Computed values

In experiments on YIr2 (Fd-3m), the volume is 17.75 Å³/atom (diffraction). We ran PBEsol on C15 YIr₂ and found that its atomic volume is 18 Å^3/atom. When GaBAs₂ [R3m, rhombohedral] (+2.4% biaxial strain in the (0001) plane) is calculated with r²SCAN, the atomic volume is 19 Å^3/atom. When Li₇Mg [P6̄m2, hexagonal] is calculated with MEAM (force field), the atomic volume is 21 Å^3/atom. We ran PET-OMat-S (machine-learned potential) on ThCr2Si2-type BaPd₂As₂ [I4/mmm, tetragonal] and found that its atomic volume is 22 Å^3/atom.